Calculated properties

[r²SCAN+rVV10] zirconium(IV) sulfide [P6₃mc]: calculated VBM–CBM gap = 1.09 eV [experimental value: ZrS2 (1T, P-3m1): band gap = 1.7 eV]
[PBE0] Hf₂PtS₈Zr [P1̄]: calculated VBM–CBM gap = 1.94 eV
[rev-vdW-DF2] C₄Hf₄NZr [Imm2]: calculated VBM–CBM gap = 0.00 eV
[DFT-LDA] LiS₃SeTeY₃ [P6̄]: calculated VBM–CBM gap = 1.43 eV
[HSE06@PBE] tungsten dibromide dioxide [Pmma], two-dimensional crystal, 1L: calculated VBM–CBM gap = 1.87 eV
[r2SCAN meta-GGA] Cr₂NiTe₄ [C2/m], (001)-oriented surface, 17.9 Å thin film: calculated VBM–CBM gap = 0.00 eV
[HSE06@PBE] zinc-blende boron phosphide, (110)-oriented surface, 11.3 Å thin film: calculated VBM–CBM gap = 1.07 eV [experimental value: bulk BP (adamantine, F-43m): band gap = 2.0 eV (300 K)]
[DFT (PBE)] O₃ScY [R32]: calculated VBM–CBM gap = 4.45 eV [experimental value: O3ScY (phase not stated): band gap = 5.8 eV (film, co-sputtered on Ge)]
[PBE0@PBE] tetragonal SZO [I4/mcm]: calculated VBM–CBM gap = 6.21 eV
[PBE0] CsH₂Rb [P4/mmm]: calculated VBM–CBM gap = 3.28 eV
[HSE06@PBE] R-niobium(V) oxide [C2/m], (110)-oriented surface, 11.0 Å thin film: calculated VBM–CBM gap = 4.28 eV [experimental value: Nb2O5 (phase not stated): band gap = 3.4 eV (n-type)]
[DFT (PBEsol)] Cu₂Te₂Tl [I4/mmm], (100)-oriented surface, 3.9 Å thin film: calculated VBM–CBM gap = 0.00 eV